DFT results

Crystal	Space group	Functional	Result	measured
CsMnUTe₃	Cmcm	r²SCAN+rVV10	Mn–Te nearest-neighbor distance 2.70 angstrom; U–Te nearest-neighbor distance 3.13 angstrom; Cs–Te nearest-neighbor distance 3.80 angstrom	-
SrYPt₂	P4/mmm	r2SCAN	K_0 78 GPa	-
LaPtAgAl₂	P4/nmm	r2SCAN	width of the hyperbolic frequency range 0.00 eV; mean ε2 over 800–2500 nm (interband only, no Drude term) 37	-
MgAg5	Cmmm	r2SCAN	volume-normalised absorption cross-section of a small spherical particle in water over 400–700 nm 39 μm²/μm³; volume-normalised absorption cross-section of a small spherical particle in water over 700–1350 nm 0.60 μm²/μm³	-
SrZnIO6	P312	r2SCAN	magnetic moment at the Zn site 0.14 μB; magnetic moment at the O site 0.14 μB	-
FeRu₂O₆	P4₂/mnm	r²SCAN+U	D(E_F) 0.20 per eV per atom	-
rosiaite-type lead metaantimonate	-	r2SCAN	E_g (r2SCAN, no SOC) 2.61 eV	band gap = 3.54 eV (powder, UV-vis diffuse reflectance)
LaTaO3(TeO3)	P-1	r2SCAN	average volume of lanthanum atoms by Bader partitioning 18.1 Å³; average volume of tantalum atoms by Bader partitioning 9.6 Å³; average volume of tellurium atoms by Bader partitioning 17.2 Å³; average volume of oxygen atoms by Bader partitioning 14.2 Å³	-
Sr₃La₄Se₈	C2/m	HSE06	computed E_gap 0.0 eV	-
La₂Ir₂Cu	C2/c	r2SCAN	density of states at the Fermi energy including spin-orbit interaction 0.54 per eV per atom; E_coh with spin-orbit coupling 5.46 eV per atom	-
K₂Cu(SeO₄)₂	P-1	r²SCAN shifted to the HSE06 gap	absorption threshold for vertical transitions at α = 1 μm⁻¹ 4.68 eV; computed excess of the optical onset over the energy gap 0.58 eV; absorption threshold for vertical transitions at α = 10 μm⁻¹ 5.17 eV; optical absorption coefficient for vertical transitions at a wavelength of 589 nm 0.00 per μm; ideal PCE at 0.5 μm absorber thickness (direct transitions only) 0.0 %	-
Mn₂Pd₃Au₂	C2/m	r2SCAN	bandgap calculated with spin–orbit coupling (SOC) 0.00 eV	-
Sc₂Ni₅B₄	C2	r2SCAN	D(E_F) 0.61 per eV per atom	-
HfNbNiGe₂	C2/m	r2SCAN	unscreened Drude plasma frequency ħω_p 2.53 eV; lowest principal unscreened plasma frequency 2.25 eV; first (lowest) plasmon energy 19.05 eV; percentage of solar radiation absorbed by an opaque slab 48 %; VLT (10 nm film) 22 %; width of the hyperbolic frequency range 0.00 eV	-
Rb2KInF6	Fm-3m	r2SCAN	formation energy from the elements -3.0 eV per atom	-
monazite-type lanthanum chromate(V)	-	r²SCAN+U	average chromium spin moment with its induced spin polarisation included 1 μB	-